{"formula": "caesium silver bismuth chloride double perovskite", "sg": "Fm-3m, cubic", "case": "(001) biaxial strain, ε = -0.75%", "xc": "DFT-HSE06", "volume [Å3/atom]": 32.1, "experimental value": "unstrained Cs2AgBiCl6 (Fm-3m): volume 31.43 Å³/atom (293 K, diffraction)"}
{"formula": "HfSn2PtS8", "sg": "P3m1, trigonal", "xc": "B1WC", "calculated smallest direct gap [eV]": 2.398, "optical transition energy (median) [eV]": 5.668}
{"formula": "Sc2AsSb", "sg": "Imma, orthorhombic", "xc": "MACE-MPA-0 (machine-learned potential)", "volume [Å3/atom]": 23.1}
{"formula": "CsRbMgCrH6", "sg": "P3m1", "case": "spins ferromagnetic", "xc": "DFT-r2SCAN", "unit-cell edge length a [angstrom]": 6.228, "c lattice constant [angstrom]": 5.015, "crystal density [g/cc]": 2.964, "average nearest-neighbour interatomic distance [angstrom]": 2.059}
{"formula": "ε-tungsten hemicarbide", "case": "(11-20) biaxial strain, ε = +2%", "xc": "DFT-r2SCAN", "refractive index at 589 nm": 3.405, "refractive index at 193 nm": 2.232}
{"formula": "Sc4SiSe2S", "sg": "Pmmm, orthorhombic", "xc": "PET-MAD-S 1.6 (machine-learned potential)", "volume [Å3/atom]": 19.9}
{"formula": "PbTe", "sg": "I4/mmm", "xc": "DFT-HSE06", "calculated E_gap [eV]": 0.42, "experimental value": "PbTe (rock salt, Fm-3m): band gap 0.32 eV (300 K)"}
{"formula": "C2ZnN2", "sg": "I-42d", "case": "at 8 GPa", "xc": "HSE06+BSE", "exciton binding energy (lowest direct state) [eV]": 1.444, "BSE refractive index at 589 nm": 1.816, "experimental value": "C2ZnN2 (Pn-3m) at ambient pressure: refractive index 1.47 (powder, at 589 nm, grain immersion in white light)"}
{"formula": "BaSc2FeO6", "sg": "R-3, rhombohedral", "xc": "DFT-HSE06", "enthalpy of formation [eV/atom]": -2.62}
{"formula": "RbLiIrF6", "sg": "P312, trigonal", "xc": "DFT-PBEsol", "lowest zone-center optical phonon frequency (negative if imaginary) [1/cm]": 59.93}
{"formula": "Na2ZnBr4", "sg": "Cmmm", "case": "+2% biaxial strain in the (001) plane", "xc": "DFT-HSE06", "calculated E_gap [eV]": 4.44}
{"formula": "K2SiS3 (potassium metathiosilicate)", "sg": "C2/m, monoclinic", "xc": "SG4", "enthalpy of formation [eV/atom]": -1.08}